Calculated properties

Q: What does r²SCAN give for CaAl2O4 (space group P6_3, No. 173)?
A: The volume is 12.8 Å³/atom.
In the lab, CaAl2O4 (P21/c) shows a volume of 12.76 Å³/atom (diffraction).